Calculated properties

| Compound | Space group | Method | Bulk modulus B [GPa] | experiment |
|---|---|---|---|---|
| ThNi3B | Imma | r2SCAN+rVV10 | 164 | - |
| HgGa2Se2 | R-3m | r2SCAN+D4 | 24 | - |
| scandium aluminate | Pm-3m | DFT-r2SCAN | 224 | ScAlO3 (Pnma): bulk modulus 218 GPa (isothermal equation of state from diffraction to 5.2 GPa) |
| TiAl3-type Pd3In | - | DFT-r2SCAN | 161 | - |